crystal & symmetry & theory & result & measured \\
\hline
GaHfF$_{7}$ & P$\bar{1}$, triclinic & r²SCAN+rVV10 & calculated smallest direct gap 7.28 eV & - \\
Ir$_{2}$OS$_{3}$ & R3m, rhombohedral & r²SCAN+rVV10 & calculated smallest direct gap 1.33 eV & - \\
BAsO3Se & P31 & r²SCAN+rVV10 & calculated smallest direct gap 2.64 eV & - \\
chalcopyrite In$_{0.5}$Al$_{0.5}$As & - & DFT-HSE06 & calculated smallest direct gap 1.57 eV & - \\
MgSc$_{2}$NbO$_{5}$N & P1, triclinic & DFT-r2SCAN & calculated smallest direct gap 3.69 eV & - \\
aluminum antimonate (AlSbO$_{4}$) & R32, rhombohedral & DFT-HSE06 & calculated smallest direct gap 3.72 eV & - \\
CaGePN$_{3}$ & Pna2$_{1}$, orthorhombic & DFT-r2SCAN & calculated smallest direct gap 2.49 eV & - \\
KNaMoO$_{2}$F$_{4}$ & P4/nmm, tetragonal & DFT-HSE06 & calculated smallest direct gap 3.34 eV & - \\
BiHfCl$_{7}$ & Pmc2$_{1}$, orthorhombic & DFT-HSE06 & calculated smallest direct gap 3.04 eV & - \\
Mg2Zn2NiO5 & R-3m & DFT-HSE06 & calculated smallest direct gap 3.77 eV; density 5.60 g cm⁻³; ΔE vs. competing phases 67 meV atom⁻¹ & - \\
MnRuO3(SO4) & C2221 & r²SCAN+U+rVV10 & calculated smallest direct gap 0.70 eV & - \\
CdFe$_{2}$S$_{4}$ & P$\bar{3}$m1, trigonal & DFT-HSE06 & calculated smallest direct gap 1.37 eV & - \\
Sc$_{2}$Si$_{2}$N$_{4}$Se & R$\bar{3}$, rhombohedral & r²SCAN+rVV10 & calculated smallest direct gap 2.16 eV & - \\
RuV$_{2}$O$_{5}$ & P$\bar{1}$, triclinic & DFT-HSE06 & calculated smallest direct gap 1.19 eV; density 5.88 g cm⁻³ & - \\
ordered Hg$_{0.5}$Zn$_{0.5}$S & Pna2$_{1}$, orthorhombic & DFT-HSE06 & calculated smallest direct gap 1.75 eV & - \\
AlZrMoS$_{5}$ & Cm, monoclinic & r²SCAN+rVV10 & calculated smallest direct gap 0.84 eV & - \\
ZnCO$_{3}$·5H$_{2}$O & P$\bar{1}$, triclinic & DFT-HSE06 & calculated smallest direct gap 6.03 eV & - \\
CaZn$_{2}$F$_{6}$ & P$\bar{3}$1m, trigonal & DFT-HSE06 & calculated smallest direct gap 7.54 eV & - \\
LiSrP & Pnma, orthorhombic & DFT-r2SCAN & calculated smallest direct gap 1.62 eV & - \\
SbICl$_{2}$ & P$\bar{1}$, triclinic & DFT-HSE06 & calculated smallest direct gap 3.58 eV & - \\
Bi2FeMoO7 & Cc, monoclinic & DFT-HSE06 & calculated smallest direct gap 1.57 eV & - \\
V2MoSe6 & P63/mmc & r²SCAN+rVV10 & calculated smallest direct gap 0.41 eV & - \\
InAlSe$_{3}$ & Cmc2$_{1}$, orthorhombic & r²SCAN+rVV10 & calculated smallest direct gap 1.72 eV & - \\
Al$_{2}$Ge$_{2}$O$_{7}$ & P2/m, monoclinic & DFT-HSE06 & calculated smallest direct gap 4.51 eV & - \\
vanadium pentoxide (V$_{2}$O$_{5}$) & C2/m, monoclinic & DFT-HSE06 & calculated smallest direct gap 3.31 eV & V2O5 (Pmmn): smallest direct gap 2.3 eV (powder, diffuse reflectance) \\
AlV2O4 & I41md & r²SCANh & calculated smallest direct gap 1.34 eV; density 4.59 g cm⁻³; ΔE vs. competing phases -49 meV atom⁻¹ & - \\
YCu3CrTc3O12 & R-3 & r²SCAN+U+rVV10 & calculated smallest direct gap 0.90 eV & - \\
KMn2Cu2AsSe2 & P4mm & DFT-HSE06 & calculated smallest direct gap 1.36 eV & - \\
Cu2ScGaS4 & I-4 & DFT-HSE06 & calculated smallest direct gap 2.77 eV & - \\
CdMn3S4 & P3m1 & DFT-HSE06 & calculated smallest direct gap 3.13 eV & - \\
RbPaN$_{2}$ & R$\bar{3}$m, rhombohedral & DFT-HSE06 & calculated smallest direct gap 3.31 eV & - \\
CuHfVO$_{5}$ & P2$_{1}$/c, monoclinic & DFT-r2SCAN & calculated smallest direct gap 0.64 eV & - \\